Computed values

Q: What does PET-OMat-S+D3(BJ) (machine-learned potential) give for ZrHf3S7Se in Cm, #8 (+2.4% uniaxial deformation along [010])?
A: The strain energy is 4.823 meV/atom and the uniaxial stress σ (positive in tension) is 2.889 GPa.

Q: What does LDA give for Al2NP in R3m?
A: The lowest optical phonon frequency at Γ (imaginary shown as negative) is 150.2 1/cm.

Task: estimate the PET-OMat-S (machine-learned potential) result for MoNbN2 in P-6, #174.
Answer: lowest optical phonon frequency at Γ (imaginary shown as negative) 142.5 1/cm

Task: estimate the PET-OMat-S (machine-learned potential) result for Ge3Hf3N8 in R3, #146.
Answer: lowest optical phonon frequency at Γ (imaginary shown as negative) 67.03 1/cm

Q: What does TPSS give for Cu4RbS3 in P4/mmm, #123 (remark: doubtful: it includes the strain energy of another functional's geometry)?
A: The formation energy per atom is -0.36 eV atom⁻¹.

Q: What does PBE give for Ga3AlO6 in R3 (+4.5% biaxial strain in the (0001) plane)?
A: The electron effective mass is 0.22 m0.

Q: What does vdW-DF-C09 give for TiCaK2O4 in Pmm2, #25?
A: The computed bandgap is 0.32 eV.

Q: What does PBE give for Zr2LaKO6 in I-42m, #121 ((001)-plane biaxial strain: +1.6%)?
A: The atomic volume is 14.4 Å³/atom.

Task: estimate the PBE result for NiPtRu3Si5 in P4mm, #99.
Answer: formation energy per atom -0.46 eV atom⁻¹

Q: What does PBEsol give for L12 Pd3Fe?
A: The density of states within about 0.2 eV of the Fermi energy is 0.870 states/eV per atom, the Fermi velocity averaged over the Fermi surface is 3.066 10⁵ m/s, the spin polarization ratio near the Fermi energy is -45.14 % and the maximum atom-resolved spin moment is 3.336 μB.
In experiments on it, the ordered moment is 2.72 μB (Cu3Au type, for Fe, ordered state).

Q: What does PBE give for rock-salt zirconium nitride in Fm-3m, #225?
A: The elastic stiffness coefficient c44 is 116.7 GPa.
Measurements on ZrN (Fm-3m) find a C44 of 138 GPa (295 K, neutron scattering).

Q: What does PBE give for Ge3SiO8 in Cmmm (+1.5% biaxial strain in the (100) plane, other dimensions held)?
A: The lowest optical phonon frequency at Γ (imaginary shown as negative) is 172.7 1/cm, the average high-frequency dielectric constant is 4.415 and the directionally averaged long-wavelength refractive index is 2.101.

Q: What does r²SCAN+rVV10 give for GaInSc2S6 in Cm, #8?
A: The harmonic mean of the directional hole effective masses is 0.737 m0.

Q: What does PBEsol give for cubic perovskite FeBaO3?
A: The atomic volume is 11.8 Å³/atom.
In the lab, FeBaO3 (R3m) shows a volume of 13.08 Å³/atom (293 K, diffraction).

Task: estimate the PBEsol result for W2MoSi6 in C2/m (+0.75% biaxial strain in the (001) plane).
Answer: maximum distance from Mo to its first-shell neighbors 2.639 Å and strain perpendicular to the (001) plane -0.349 %

Q: What does PBEsol give for MgCdC2S6 in R-3, #148 ((0001)-plane biaxial strain: +1%)?
A: The harmonic mean of the directional hole effective masses is 1.100 m0.

Q: What does PBEsol give for Nb2Se5 in Pmmn, #59?
A: The lowest optical phonon frequency at Γ (imaginary shown as negative) is 15.08 1/cm.

Q: What does GFN1-xTB (tight binding) give for 6H-silicon carbide in P63mc, #186 ((0001)-plane biaxial strain: +1.5%)?
A: The harmonic mean of the directional hole effective masses is 0.764 m0, the strain energy is 7.586 meV/atom and the avg. in-plane stress (+ = tension) is 7.006 GPa.
When unstrained SiC (6H, P63mc) is measured, the hole mass is 1 m_e.

Task: estimate the PBE+D3 result for B2PN in P-4m2, #115.
Answer: atomic volume 8.7 Å³/atom

Task: estimate the PBEsol result for TiTaW6 in Pmmm (+0.8% biaxial strain in the (001) plane).
Answer: density of states within about 0.2 eV of the Fermi energy 0.500 states/eV per atom, strain energy 2.837 meV/atom and avg. in-plane stress (+ = tension) 3.845 GPa

Task: estimate the PBEsol result for α-cesium lead bromide.
Answer: unit-cell parameter a 5.863 Å, density 4.778 g/cm3, average nearest-neighbor distance 3.174 Å, min. Pb–1NN distance 2.931 Å and maximum distance from Pb to its first-shell neighbors 2.931 Å
In the lab, it shows a = 5.874 Å (cubic perovskite). In the lab, CsPbBr3 (orthorhombic, Pnma) shows a density of 4.87 g/cm³ (300 K).

Task: estimate the PBE+D3(BJ) result for NbWO4 in P-6m2, #187 ((0001)-plane biaxial strain: -1%).
Answer: strain perpendicular to the (0001) plane 0.422 %

Task: estimate the LDA result for body-centered cubic nickel.
Answer: density of states within about 0.2 eV of the Fermi energy 1.912 states/eV per atom, Fermi velocity averaged over the Fermi surface 2.825 10⁵ m/s and maximum atom-resolved spin moment 0.001 μB
Measurements on Ni (Fm-3m) find an ordered moment of 0.6 μB (for Ni, reduced to saturation at 0 K).

Q: What does r²SCAN give for bismuth scandate (BiScO3) in I4/mcm, #140?
A: The computed direct gap Eg,dir is 1.651 eV.